[vdW-DF2] Ce2PdIn8 (P4/mmm): net spin moment = 0.15 Bohr magnetons per atom
[r2SCAN meta-GGA] MnV5B8 (C2): net spin moment = 0.17 Bohr magnetons per atom
[HSE06 hybrid DFT] Sr3V2Se7 (I4/mmm): net spin moment = 0.19 Bohr magnetons per atom
[LAK] hexagonal close-packed Ni, under +1.5% shear between [0001] and [1-100]: net spin moment = 0.74 Bohr magnetons per atom; vs lab value: unstrained Ni (fcc, Fm-3m): saturation moment per atom 0.61 μB (298 K)
[r2SCAN meta-GGA] MnFe3Co3Pt (Pmm2): net spin moment = 2.26 Bohr magnetons per atom
[PBEsol+SOC] CoV (Pm-3m), +1% uniaxial strain along [110], other dimensions held: net spin moment = 0.92 Bohr magnetons per atom
[MS-PBEl] VAu2 (Cmcm), -1.5% (001) biaxial strain: net spin moment = 0.00 Bohr magnetons per atom
[WC] Mn2NiIn3 (P4/mmm): net spin moment = 0.98 Bohr magnetons per atom
[vdW-DF-cx] Mn6FeGaN2 (Fm-3m): net spin moment = 0.04 Bohr magnetons per atom
[PBEsol+SOC] H4CoO2Br2 (C2/m): net spin moment = 0.33 Bohr magnetons per atom
[HSE06 hybrid DFT] paramontroseite VO2, [001] axis strained uniaxially by -2%: net spin moment = 0.33 Bohr magnetons per atom
[DFT (PBEsol)] Mg2CrTaN4 (P2/m): net spin moment = 0.00 Bohr magnetons per atom
[rVV10] CaSb2RuO6 (R3): net spin moment = 0.20 Bohr magnetons per atom
[DFT (PBEsol)] AuCu3-type UAl3: net spin moment = 0.00 Bohr magnetons per atom
[DFT (PBEsol)] TaV2MoO6 (R3), +1.6% biaxial strain in the (0001) plane (remark: doubtful: the cells may differ in a second way, such as a distortion that only some of them made, so their differences needn't come from the stated change): net spin moment = 0.31 Bohr magnetons per atom
[HSE06 hybrid DFT] UPO (P4/nmm): net spin moment = 0.91 Bohr magnetons per atom
[PBEsol+SOC] CsRbMgCrH6 (P3m1), alternating spin-up and spin-down (10-10) planes: net spin moment = 0.00 Bohr magnetons per atom
[TASK] C2H8MnN2O4Te2 (P2_1/c), external pressure of 8 GPa: net spin moment = 0.26 Bohr magnetons per atom
[r2SCAN meta-GGA] TaNbVWTe8 (Cm), +4.5% biaxial strain in the (100) plane, other dimensions held: net spin moment = 0.21 Bohr magnetons per atom
[HSE06 hybrid DFT] UAsTe (P4/nmm): net spin moment = 0.73 Bohr magnetons per atom; vs lab value: UAsTe (I4/mmm): saturation moment per atom 0.43 μB (magnetization)
[HSE06 hybrid DFT] Ca4RuO6 (R-3c): net spin moment = 0.18 Bohr magnetons per atom
[M06-SX] VTe5 (Cmcm) (remark: doubtful: the k-mesh, or the interpolation on it, may be too coarse): net spin moment = 0.13 Bohr magnetons per atom
[DFT (PBEsol)] NaRhF6 (R-3), +0.5% (0001) biaxial strain: net spin moment = 0.25 Bohr magnetons per atom
[r2SCAN meta-GGA] MnFeCo20Ni2 (Amm2): net spin moment = 1.79 Bohr magnetons per atom